ZnLi6Cl8 [No. 225], neutral Cu(i), 30-atom simulation cell by PBEsol => largest displacement of a host atom 0.206 angstrom
Li2TaNbO6 [R-3] by WC => me* 0.60 m₀
SnGeSb4Te8 [No. 8], ultrathin sheet, thickness 1 layer by PBE+D3 (remark: doubtful) => electron affinity (EA) 4.69 eV
CoNiAl2 [P21], (100) surface, 4.6 Å film by PBE => work function 4.61 eV
SnGeTe2 [P4/mmm], (110) surface, 9.2 Å film by HSE06 (remark: doubtful: the step to a band edge, which was taken from another method's bands, may not hold here) => theoretical bandgap energy 0.30 eV
orthorhombic Ca2Ge by HSE06 => theoretical bandgap energy 0.75 eV
Sr [Fm-3m], (001) surface, 9.0 Å film by HSE06 => theoretical bandgap energy 0.00 eV [measured: bulk Sr (Fm-3m): band gap 0 eV (a metal, no gap)]
antifluorite Li2Se(111) slab [No. 225], 10.3-Å-thick slab by PBEsol => average nearest-neighbour interatomic distance 2.557 angstrom, slab thickness between the outermost nuclei 8.300 angstrom, minimum nearest-neighbour distance 2.529 angstrom
ordered W0.5Mo0.5N [No. 194], neutral Mo(W), biaxial ε∥ = +0.75%, (0001) plane in the ordered lattice's basis, cell size 32 atoms, μi at pure-element values by optB88-vdW (remark: doubtful: it includes the strain energy of another functional's geometry) => formation energy -0.58 eV
PdPtFe2 [No. 65], Au(Pd), 25% Au doping by PBEsol => DOS within ~0.4 eV of EF 0.757 states/eV per atom, electron spin polarization in an energy window around EF -49.09 %, total spin magnetic moment of the cell 25.74 μ_B, highest spin moment of any atom 2.868 μ_B
cubic Laves phase W2Zr, neutral Zr(W), 24-atom simulation cell by r2SCAN => DOS within ~0.4 eV of EF 0.526 states/eV per atom
SnBi4Te7 [P-3m1], Pb substituting for Bi (site 2 of 2), 8.33% Pb by rev-vdW-DF2 => cell parameter a 4.427 angstrom, unit cell dimension c 24.08 angstrom, mean dopant-site bond length (CN = 6) 3.229 angstrom, relative change in volume per atom -0.716 %
Al5Ni2CoRh2 [No. 12] by PET-OMat-S (machine-learned potential) => bulk modulus B0 170 GPa
ZnHg2S2Se [No. 156] by PBE => V/N 25.7 Å3/atom
Cd2P3Cl(001) slab [No. 15], 3.8-Å-thick slab by PBE => valence band maximum below the vacuum level 5.02 eV
ordered Ta0.5Nb0.5 [No. 221] by r2SCAN (remark: doubtful: it includes the strain energy of another functional's geometry) => alloy formation energy referenced to the Im-3m phases of niobium and tantalum 2.272 meV atom⁻¹
ordered CaSe0.75S0.25 [No. 221] by PBEsol => polycrystalline shear modulus in the Voigt-Reuss-Hill approximation 36.59 GPa, VRH Young's modulus 90.06 GPa, enthalpy of mixing ΔH_mix from the Fm-3m end members CaS and CaSe 11.74 meV atom⁻¹, polycrystalline Poisson's ratio ν (Hill average) 0.231, aggregate compressional wave velocity VP 5.359 km/s, shear sound speed (polycrystalline) 3.171 km/s
Be3ZnSTeSe2 [Cm] by PBEsol+D3(BJ)+U => theoretical bandgap energy 1.53 eV
ordered Sn0.5Ge0.25Si0.25 [No. 160] by PBEsol => theoretical bandgap energy 0.00 eV
GaAlIn2Se2Te2, ultrathin sheet by PET-OMAD-S (machine-learned potential) (remark: doubtful: the cell and its end members may not have kept one structure) => E_mix (reference: InGaSeTe and InAlSeTe sheets of the same type) -2.776 meV atom⁻¹
SnPb4Se3Te2 [No. 8], Bi(Te) (site 2 of 2), substituted fraction x = 1/6 by PBE => cell parameter a 7.794 angstrom, cell length b 4.452 angstrom, unit cell dimension c 18.51 angstrom, mean dopant-site bond length (CN = 6) 3.237 angstrom, relative change in volume per atom 0.330 %
beta-HfNI, ultrathin sheet, 2-layer-thick film by PBE => electron affinity (EA) 4.03 eV
TaAsCl [No. 187] by PBE+D3(BJ) => DOS within ~0.4 eV of EF 0.463 states/eV per atom
EuS(110) slab [No. 225], 12.1-Å-thick slab by HSE03 => magnetic moment 3.50 Bohr magnetons per atom